orthorhombic O<sub>3</sub>PbSr by revPBE -> length of lattice vector a 6.145 angstrom, b-axis length 8.537 angstrom, c-axis lattice parameter 5.994 angstrom; vs expt.: a = 5.951 Å (powder X-ray diffraction, on the paper's own axes)
FK (space group Fm-3m) by r2SCAN-L -> length of lattice vector a 5.309 angstrom; vs expt.: a = 5.35 Å (experimental value quoted from Bührer)
chalcopyrite As<sub>2</sub>CdSn by HSE06 hybrid DFT -> length of lattice vector a 6.145 angstrom, c-axis lattice parameter 12.025 angstrom; vs expt.: a = 6.099, c = 11.926 Å (chalcopyrite, powder XRD)
ScSI (space group Pmmn) by r2SCAN+D4 -> length of lattice vector a 3.907 angstrom, b-axis length 5.068 angstrom, c-axis lattice parameter 9.078 angstrom
layered perovskite O<sub>4</sub>RuSr<sub>2</sub> (space group I4/mmm) by DFT (PBE) -> length of lattice vector a 3.878 angstrom, c-axis lattice parameter 12.890 angstrom; vs expt.: a = 3.864, c = 12.716 Å (diffraction)
rhombohedral CuFeO<sub>2</sub> by B3LYP -> length of lattice vector a 3.081 angstrom, c-axis lattice parameter 17.203 angstrom; vs expt.: a = 3.035, c = 17.156 Å (single crystal)
B<sub>3</sub>Cd<sub>4</sub>GdO<sub>10</sub> (space group Cm) by r2SCAN0 -> length of lattice vector a 7.894 angstrom, b-axis length 15.638 angstrom, c-axis lattice parameter 3.513 angstrom, lattice parameter β 100.16 deg
YVO4 (space group I41/amd) by r2SCAN meta-GGA -> length of lattice vector a 7.129 angstrom, c-axis lattice parameter 6.284 angstrom; vs expt.: a = 7.118, c = 6.289 Å (zircon, 293 K, diffraction)
CdCuO<sub>6</sub>Se<sub>2</sub> (space group P2<sub>1</sub>/c) by BLYP (remark: it relaxed far from the starting structure) -> length of lattice vector a 7.372 angstrom, b-axis length 12.613 angstrom, c-axis lattice parameter 7.586 angstrom, lattice parameter β 96.52 deg
LiO<sub>8</sub>V<sub>3</sub> (space group P2<sub>1</sub>/m) by r2SCAN meta-GGA -> length of lattice vector a 6.687 angstrom, b-axis length 3.547 angstrom, c-axis lattice parameter 11.736 angstrom, lattice parameter β 104.67 deg
Rh<sub>2</sub>Si (space group Pnma) by HSE06 hybrid DFT -> length of lattice vector a 5.362 angstrom, b-axis length 3.921 angstrom, c-axis lattice parameter 7.377 angstrom; vs expt.: a = 5.41, b = 3.93, c = 7.38 Å (X-ray diffraction, on the paper's own axes)
delafossite CuInO2 (space group R-3m) by vdW-DF-cx -> length of lattice vector a 3.308 angstrom, c-axis lattice parameter 17.393 angstrom; vs expt.: a = 3.29, c = 17.39 Å (3-layer polytype, powder)